DFT results

[DFT-PBE] germanium selenide, 2D sheet, +2% equibiaxial in-plane strain: ionization potential = 4.80 eV
[SevenNet-l3i5 (machine-learned potential)] rubidium chloride (space group Pm3̄m), [110] axis strained uniaxially by +3.6%: lowest optical phonon at the zone centre (negative if imaginary) = 62.90 cm⁻¹
[GLLB-SC] Ge₂STe (space group Cm), ε_biax = +2% in the (001) plane, all other strains zero: hole mass (harmonic mean over directions) = 0.359 m_e
[rVV10] NbWS₂Te₂ (space group P3m1): lattice constant a = 3.479 Å, lattice constant c = 13.33 Å, density = 7.084 g/cm³, mean distance to the nearest neighbour = 2.588 Å, shortest distance from W to its first shell of neighbours = 2.480 Å, longest distance from W to its first shell of neighbours = 2.769 Å
[optB88-vdW] InBPAs (space group R3m), at 7.5 GPa: computed band gap = 0.00 eV
[WC] LaBiAl2O6 (space group R32): hole mass (harmonic mean over directions) = 1.844 m_e
[PET-OMat-S (machine-learned potential)] NiPd₂PtGe₄ (space group Pm), (001)-plane biaxial strain: +1%: energy relative to the unstrained cell = 1.657 meV/atom, mean in-plane stress, positive in tension = 1.640 GPa
[DFT-PBE] MgZnO2 (space group Cm), -0.75% uniaxial strain along [100]: longest distance from O to its first shell of neighbours = 2.022 Å, mean transverse strain = 0.237 %
[WC] hexagonal FeTe (space group P63/mmc): density of states within about 0.2 eV of the Fermi level = 0.981 states/eV per atom, mean Fermi velocity = 2.938 10⁵ m/s, spin polarisation near the Fermi level = -29.74 %, largest spin moment on one atom = 1.698 μB [experiment: FeTe (P4/nmm): ordered moment 2.3 μB (for Fe, approximate)]
[CHGNet 0.3.0+D3(BJ) (machine-learned potential)] Bi2Se3 (space group Pnma), +1% biaxial strain in the (100) plane: volume = 26.4 Å³ per atom [experiment: unstrained Bi2Se3 (Pnma): volume 28.11 Å³/atom (diffraction)]
[DFT-PBEsol] FePd (space group Pm-3m) (remark: not the ground state): largest spin moment on one atom = 3.039 μB [experiment: FePd (CuAuI type, P4/mmm): ordered moment 2.85 μB (for Fe)]
[DFT-PBE] rhombohedral germanium telluride: lowest optical phonon at the zone centre (negative if imaginary) = 112.8 cm⁻¹
[PET-OMAD-S (machine-learned potential)] Pb3HgSe4 (space group R3m): volume = 35.1 Å³ per atom
[MACE-MPA-0 (machine-learned potential)] NiCo₃Ge₂ (space group Pm), +4.5% [100]/[010] shear strain: energy relative to the unstrained cell = 5.974 meV/atom, shear stress = 3.624 GPa
[DFT-r2SCAN] NiTlMg₃O₆ (space group R3̄c): net magnetic moment = 0.09 μB per atom
[DFT-PBE] CaF2-type cobalt disilicide, [111] axis strained uniaxially by +2%: volume = 12.9 Å³ per atom [experiment: unstrained CoSi2 (Fm-3m): volume 12.87 Å³/atom (diffraction)]
[revPBE] 4H-ZnS (space group P63mc), +0.8% biaxial strain in the (0001) plane: computed band gap = 2.10 eV [experiment: unstrained ZnS (4H, P63mc): band gap 3.85 eV]
[DFT-PBEsol] PbIn₂HgMg₂ (space group Pm): density of states within about 0.4 eV of the Fermi level = 0.408 states/eV per atom
[PET-OMat-S (machine-learned potential)] Mn6OsPtN2 (space group P4/mmm): bulk modulus = 131 GPa
[DFT-PBE] Mn₂YRbO₆ (space group P6̄m2): largest spin moment on one atom = 2.680 μB
[MACE-MPA-0 (machine-learned potential)] Ti₄CdMgO₈ (space group F4̄3m): shear modulus (Hill average) = 35.41 GPa, Young's modulus (Hill average) = 98.81 GPa, elastic constant C11 = 197.6 GPa, elastic constant C12 = 136.6 GPa, elastic constant C44 = 39.14 GPa, Poisson's ratio (Hill average) = 0.395
[DFT-PBE] GaInPSb (space group R3m), -2.4% [0001] uniaxial strain, lateral dimensions fixed: density of states within about 0.2 eV of the Fermi level = 0.139 states/eV per atom
[DFT-PBEsol] InSc₂Y₂N₅ (space group I4/mmm): volume = 12.8 Å³ per atom
[PET-MAD-S 1.6 (machine-learned potential)] InGaAsSb (space group P3m1), +0.5% biaxial strain in the (0001) plane: energy relative to the unstrained cell = 0.444 meV/atom, mean in-plane stress, positive in tension = 0.487 GPa
[PBE+D3(BJ)] ZrHf₃Se₈ (space group P2/m), ε_biax = +1.5% in the (100) plane, all other strains zero: computed smallest direct gap = 0.439 eV
[DFT-PBEsol] TiNbCN (space group Cm): computed band gap = 0.00 eV
[GFN1-xTB (tight binding)] Ag₆HgCl₈ (space group Fm3̄m): lowest optical phonon at the zone centre (negative if imaginary) = 25.52 cm⁻¹
[DFT-r2SCAN] cubic perovskite NbBaO₃: density of states within about 0.2 eV of the Fermi level = 0.250 states/eV per atom
[GW (G0W0@PBE)] cadmium orthosilicate (space group I4/mmm), fixed Ca₂SiO₄ cell: computed smallest direct gap = 3.038 eV
[DFT-PBE] Al₅InN₆ (space group R3): computed band gap = 2.83 eV
[rev-vdW-DF2] ReMoSe₄ (space group P6̄m2): volume = 20.3 Å³ per atom
[DFT-PBEsol] CsCl-type AlSc, (111)-plane biaxial strain: +4.5%: volume = 20.3 Å³ per atom